Calculated properties

formula  symmetry  method  calculated band gap [eV]  observed
tetragonal BaMgBiF (barium magnesium bismuth fluoride)  P4/nmm  DD-r2SCANH  1.86  band gap = 0.9 eV (LaOAgS-type (1111) tetragonal, powder, diffuse reflectance)